Ca3PI3 (I4132): calculated and measured properties

Lattice constant a: measured: 12.315 Å | calculated: DFT-r2SCAN 12.39 Å; DFT-PBEsol 12.19 Å
Volume: measured: 33.35 Å³/atom (diffraction) | calculated: r2SCAN+rVV10 32.92 Å³/atom; DFT-r2SCAN 33.88 Å³/atom